With PBEsol, we obtain for Ga2AlPAs2 (space group Cm) (remark: doubtful) an orientationally averaged electronic relative permittivity εr,∞ of 11.23 and a direction-averaged n(0) of 3.351.
With r2SCAN, we obtain for A15 V3Au (-1.6% biaxial strain in the (110) plane) a DOS near EF (about ±0.2 eV) of 1.592 states/eV per atom, a ΔE vs. the undeformed cell of 6.810 meV per atom and a half-trace of the in-plane stress tensor (compression negative) of -4.965 GPa.
With WC, we obtain for KTaAs2 (space group I-42d) an electron effective mass m* of 0.71 m0.
With HSE06, we obtain for RbScO2 (space group P6_3/mmc) (at 3 GPa) a calculated Eg (direct) of 5.602 eV.
Calculations on Zn2PAt (space group I-42d) with r2SCAN yield a lowest Γ-point phonon frequency excluding acoustic modes (imaginary reported as negative) of 46.37 cm-1, an orientationally averaged electronic relative permittivity εr,∞ of 7.369 and a direction-averaged n(0) of 2.715.
With HISS+SOC, we obtain for Ba4S3Se (space group Pm-3m) a calculated Eg (direct) of 3.226 eV.
Calculations on ZrTa3Cr8 (space group P-4m2) with PBEsol yield a bulk elastic modulus of 244 GPa.
Experimentally, LaSO (Cmce) has a band gap of 2.56 eV (powder, diffuse reflectance). Calculations on LaSO (space group Cmce) with HISS yield a calculated electronic band gap of 3.01 eV.
Calculations on BaPbSe2 (space group R-3m) with r2SCAN yield a unit cell dimension a of 4.545 Å, a unit-cell parameter c of 22.16 Å, a mass per unit volume of 6.316 g/cm3 and an average nearest-neighbor distance ⟨dNN⟩ of 3.181 Å.
Calculations on Mg2Au3Sb (space group P-3m1) with PBEsol yield a DOS near EF (about ±0.2 eV) of 0.300 states/eV per atom, a directionally averaged bare plasma frequency of 6.207 eV, a basal-plane Drude plasma energy ħω_p of 5.916 eV, an ωp ∥ c of 6.750 eV, a direction-averaged ρλ of 12.63 10⁻¹⁶ Ω m² and a basal-plane resistivity scaling figure of merit (ρ0λ) of 13.24 10⁻¹⁶ Ω m².
With SOGGA11, we obtain for ZrSiC2 (space group P3m1) (at 10 GPa) a lowest Γ-point phonon frequency excluding acoustic modes (imaginary reported as negative) of 169.6 cm-1.
Calculations on zirconium ditelluride (space group R-3m) (at 4.5 GPa) with r2SCAN+D3(BJ) yield a V/N of 28.3 Å3/atom.
Calculations on La3CuSnSe7 (space group P63) (+2.4% biaxial strain in the (0001) plane) with r2SCAN+D3(BJ)-ATM yield an orientationally averaged electronic relative permittivity εr,∞ of 7.889 and a direction-averaged n(0) of 2.809.
With PBE0, we obtain for Sr2AuAs (space group Fm-3m) a calculated Eg (direct) of 1.615 eV.
With r2SCAN, we obtain for InGa4N4Sb (space group R3m) a mass per unit volume of 6.334 g/cm3, an average nearest-neighbor distance ⟨dNN⟩ of 2.050 Å, a unit cell dimension a of 3.183 Å, a unit-cell parameter c of 51.23 Å and an average distance from the N site to its 4 nearest neighbors of 1.965 Å.
With r2SCAN, we obtain for MgNiP (space group P4/nmm) a DOS near EF (about ±0.2 eV) of 0.499 states/eV per atom, a directionally averaged bare plasma frequency of 4.061 eV, a basal-plane Drude plasma energy ħω_p of 4.314 eV, an ωp ∥ c of 3.500 eV, a direction-averaged ρλ of 13.50 10⁻¹⁶ Ω m² and a basal-plane resistivity scaling figure of merit (ρ0λ) of 12.08 10⁻¹⁶ Ω m².